Formula & Space group & Case & Functional & Result & experiment \\
\hline
orthorhombic LiGaS2 & - & - & r2SCAN & lattice constant a 6.529 Å; lattice constant b 7.862 Å; lattice constant c 6.241 Å & a = 6.519, b = 7.872, c = 6.238 Å (diffraction, on the paper's own axes) \\
WTiTe4 & P-6m2, No. 187 & - & rev-vdW-DF2 & lattice constant a 3.622 Å; lattice constant c 13.82 Å & - \\
ordered AlP0.75As0.25 & Amm2, No. 38 & point defect Pb_Al (next to 1 As and 3 P), 1 in 16 & PBE & lattice constant a 3.970 Å; lattice constant b 7.920 Å; lattice constant c 11.22 Å; mean distance from the doped site to its 4 nearest neighbours 2.714 Å; change in volume per atom 2.597 % & - \\
Bi4InSbTe9 & Cm, No. 8 & - & PBE+D3(BJ) & lattice constant a 20.22 Å; lattice constant b 4.351 Å; lattice constant c 14.11 Å; density 7.514 g/cm³; mean distance to the nearest neighbour 3.044 Å; β of the conventional cell 127.7 ° & - \\
MgZnSe2 & R-3m & - & r2SCAN & lattice constant a 3.819 Å; lattice constant c 18.69 Å; density 5.227 g/cm³; mean distance to the nearest neighbour 2.684 Å; shortest distance between two atoms 2.669 Å & - \\
ordered In2S1.5Te1.5 & Cm, No. 8 & - & PBE+D3(BJ) & lattice constant a 19.12 Å; lattice constant b 4.034 Å; lattice constant c 7.018 Å; density 5.802 g/cm³; mean distance to the nearest neighbour 2.615 Å; β of the conventional cell 97.27 ° & - \\
LiCuGa2S4 & Fmm2, No. 42 & - & PBEsol & lattice constant a 7.445 Å; lattice constant b 7.447 Å; lattice constant c 11.04 Å; density 3.672 g/cm³; mean distance to the nearest neighbour 2.298 Å; mean distance from Cu to its 4 nearest neighbours 2.278 Å & - \\
SrAl4 & I4/mmm, No. 139 & point defect Na_Sr, 1 in 5 & PBEsol & lattice constant a 4.376 Å; lattice constant c 11.32 Å; mean distance from the doped site to its 16 nearest neighbours 3.461 Å; change in volume per atom -0.757 % & - \\
Sc2In2AlGaN6 & Pmm2, No. 25 & point defect Cd_In (site 2 of 2), 1 in 4 & PBE & lattice constant a 3.162 Å; lattice constant b 4.564 Å; lattice constant c 9.460 Å; mean distance from the doped site to its 6 nearest neighbours 2.378 Å; change in volume per atom 0.547 % & - \\
Hf8Al3Ge & P422 & In substituting for Al (site 2 of 3), 1 in 6 & PBEsol & lattice constant a 6.698 Å; lattice constant c 5.276 Å; mean distance from the doped site to its 10 nearest neighbours 2.862 Å; change in volume per atom 1.336 % & - \\
AgBS2 & I-42d & - & PBE & lattice constant a 5.490 Å; lattice constant c 8.693 Å & - \\
PdPtTe2 & R3m, No. 160 & point defect S_Te (next to 3 Pd), 1 in 14 & PBE+D3(BJ) & lattice constant a 3.960 Å; lattice constant c 19.29 Å; mean distance from the doped site to its 3 nearest neighbours 2.371 Å; change in volume per atom -1.748 % & - \\